First-principles data

tetragonal perovskite lead(II) titanate (+1% biaxial strain in the (110) plane) was studied in DFT (PBE), where its volume equals 14.2 Å³/atom. In the lab, unstrained PbTiO3 (P4mm) shows a volume of 12.63 Å³/atom (diffraction).
Within DFT (PBE), ordered Sn<sub>0.125</sub>Si<sub>0.375</sub>Ge<sub>0.5</sub> (space group Pmm2, no. 25) (+1% biaxial strain in the (001) plane) is found to have a longest distance from Sn to its first shell of neighbours of 2.654 Å and a strain normal to the (001) plane of -0.751 %.
Within PET-OMAD-S (machine-learned potential), rutile GeO2 (space group P42/mnm) (+3% biaxial strain in the (001) plane, other dimensions held) is found to have an energy relative to the unstrained cell of 21.15 meV/atom and a mean in-plane stress, positive in tension of 10.68 GPa.
intermetallic Pd<sub>2</sub>CoAl (space group P3m1, no. 156) (at 2.5 GPa) was studied in BLYP, where its net moment equals 0.33 μB/atom.
Within MACE-MPA-0 (machine-learned potential), ThC (thorium(IV) carbide) (space group Fm-3m, no. 225) (on the lattice of ThN) is found to have a shear modulus (Hill average) of 63.63 GPa, a Young's modulus (Hill average) of 172.0 GPa, an elastic constant C11 of 316.2 GPa, an elastic constant C12 of 131.4 GPa, an elastic constant C44 of 49.37 GPa and a Poisson's ratio (Hill average) of 0.351.
Within GLLB-SC, ordered Mg<sub>0.5</sub>Cd<sub>0.5</sub>Se (space group P3m1, no. 156) is found to have a calculated smallest direct gap of 2.795 eV.
Within SevenNet-l3i5 (machine-learned potential), VMo2S3Se3 (space group P3m1) (remark: doubtful: it includes the strain energy of another functional's geometry) is found to have an energy of formation of -0.75 eV/atom.
Within DFT (PBE), the zirconium ruthenium nitride ZrRuN<sub>2</sub> (space group R-3m, no. 166) is found to have a calculated band gap of 0.47 eV.
Within SevenNet-l3i5 (machine-learned potential), the manganese aluminum nitride MnAl<sub>3</sub>N (space group P4/mmm, no. 123) (remark: doubtful: it relaxed to a cell whose proportions differ from the given one's by over 8%) is found to have an elastic constant C44 of 3.66 GPa.
Within DFT (PBEsol), the gadolinium yttrium oxide Gd<sub>2</sub>YO<sub>2</sub> (space group I4/mmm, no. 139) is found to have a net moment of 2.89 μB/atom.
Sn<sub>3</sub>N<sub>4</sub> (tritin tetranitride) (space group P6<sub>3</sub>, no. 173) was studied in HSE06@PBE, where its calculated band gap equals 1.31 eV. Experiment gives Sn3N4 (Fd-3m) a band gap of 1.6 eV (powder, soft X-ray absorption and emission spectroscopy).
Within rSCAN, wurtzite aluminium nitride (space group P6<sub>3</sub>mc, no. 186) is found to have a volume of 10.3 Å³/atom. As measured, it has a volume of 10.43 Å³/atom (diffraction).
intermetallic La<sub>2</sub>PtAuAl<sub>6</sub> (space group Cm, no. 8) (at 1 GPa) was studied in DFT (PBEsol), where its volume equals 20.1 Å³/atom.
Within AM05, In2CO (space group P3m1) is found to have a density of states within about 0.2 eV of the Fermi level of 0.184 states/eV per atom and a mean Fermi velocity of 4.331 10⁵ m/s.
Within PBE+D3(BJ), K (elemental potassium) (space group Im-3m, no. 229) is found to have a volume of 68.7 Å³/atom. Experimentally, it has a volume of 75.62 Å³/atom (diffraction).
Within PBE+D3(BJ), ordered W<sub>0.25</sub>Mo<sub>0.75</sub>S<sub>2</sub> (space group P-6m2, no. 187) (-1.5% uniaxial strain along [11-20]) is found to have a volume of 17.1 Å³/atom.
L10 TiGa (space group P4/mmm, no. 123) was studied in DFT (PBE), where its volume equals 15.8 Å³/atom.
Within DFT (PBE), NbMoCN (space group R3m, no. 160) is found to have a lattice constant a of 3.136 Å, a lattice constant c of 15.34 Å, a density of 8.195 g/cm³, a mean distance to the nearest neighbour of 2.145 Å, a shortest distance from N to its first shell of neighbours of 2.212 Å and a longest distance from N to its first shell of neighbours of 2.390 Å.
AlH<sub>3</sub> (aluminum trihydride) (space group R-3c, no. 167) (-1% uniaxial strain along [0001]) was studied in DFT (PBE), where its mean electron mass equals 0.31 m_e.
Within MACE-MPA-0 (machine-learned potential), ordered Cd<sub>0.5</sub>Zn<sub>0.5</sub>S (space group P3m1, no. 156) is found to have a bulk modulus of 57 GPa.
Within DFT (PBE), intermetallic In<sub>4</sub>Sn (space group C2/m, no. 12) (+1.5% biaxial strain in the (001) plane) (remark: doubtful) is found to have a longest distance from In to its first shell of neighbours of 3.641 Å.
Within PBE+D3(BJ), 4H-SnS2 (space group P63mc) (+1.6% biaxial strain in the (0001) plane) is found to have a volume of 23.1 Å³/atom.
Within HSE06@PBE, Na2TaNbO6 (space group Pmm2) is found to have a calculated band gap of 3.87 eV.
Within PET-MAD-S 1.6 (machine-learned potential), the scandium gallium yttrium nitride Sc<sub>2</sub>GaY<sub>2</sub>N<sub>5</sub> (space group I4/mmm, no. 139) (-0.5% uniaxial strain along [100]) is found to have an energy relative to the unstrained cell of 0.291 meV/atom and a uniaxial stress, positive in tension of -1.486 GPa.
ordered W<sub>0.75</sub>Mo<sub>0.25</sub>Se<sub>2</sub> (space group Imm2, no. 44) (-1.5% biaxial strain in the (010) plane) was studied in GFN1-xTB (tight binding) (remark: doubtful), where its hole mass (harmonic mean over directions) equals 0.927 m_e.
Within SevenNet-l3i5 (machine-learned potential), Mg2SO4 (space group P2/c) is found to have a volume of 15.7 Å³/atom.
the magnesium zinc hafnium oxide MgZnHf<sub>2</sub>O<sub>6</sub> (space group R3, no. 146) (+0.5% biaxial strain in the (11-20) plane) was studied in DFT (r2SCAN), where its calculated band gap equals 4.92 eV.
the hafnium tungsten molybdenum nitride Hf<sub>2</sub>WMoN<sub>4</sub> (space group C2/m, no. 12) (+2.4% uniaxial strain along [010]) was studied in DFT (PBE), where its density of states within about 0.2 eV of the Fermi level equals 0.271 states/eV per atom.
Rh2Bi (space group Fm-3m) was studied in vdW-DF-cx, where its volume equals 19.9 Å³/atom.
Within DFT (PBE), rhombohedral TiBiFe2O6 (space group R3) (remark: not the ground state) is found to have a lattice constant a of 5.356 Å, a lattice constant c of 14.48 Å, a density of 6.433 g/cm³, a mean distance to the nearest neighbour of 1.992 Å, a shortest distance from Fe to its first shell of neighbours of 1.963 Å and a longest distance from Fe to its first shell of neighbours of 2.253 Å.
ScBN<sub>2</sub> (space group P-3m1, no. 164) was studied in DFT-LDA, where its volume equals 9.4 Å³/atom.
the tantalum selenide TaSe<sub>4</sub> (space group P4/mcc, no. 124) was studied in DFT (PBEsol) (remark: doubtful), where its density of states within about 0.2 eV of the Fermi level equals 0.273 states/eV per atom.